Ag7CaZn5 [Imm2] | DFT (r2SCAN) | hyperbolic bandwidth 0.00 eV | mean imaginary part of the interband dielectric function from 800 to 2500 nm 49
GdLaO2Te [I4mm] | DFT (r2SCAN) | EFG Vzz (Te) -0.64 ×10²¹ V/m² | tellurium electric field gradient (EFG) asymmetry parameter 0.00
ordered W0.75Mo0.25S2 [P-6m2] | GW (G0W0 from r2SCAN) | theoretical lowest direct bandgap 1.98 eV | quasiparticle renormalization factor Z at the VBM 0.76 | quasiparticle renormalization factor Z at the CBM 0.74 | theoretical E_gap with SO coupling 1.39 eV | theoretical lowest direct bandgap including spin-orbit interaction 1.80 eV [measured: W0.75Mo0.25S2 (alloy, P63/mmc): band gap 2.27 eV (1 layer, 300 K, scanning tunnelling spectroscopy)]
CoGd7I12 [P1] | r2SCAN+rVV10 | effective mass of holes at 4° to the bc-plane normal 2.5 m₀ | hole effective mass along a direction 12° from [011] 4.8 m₀ | hole effective mass along a direction 11° from [01−1] 5.9 m₀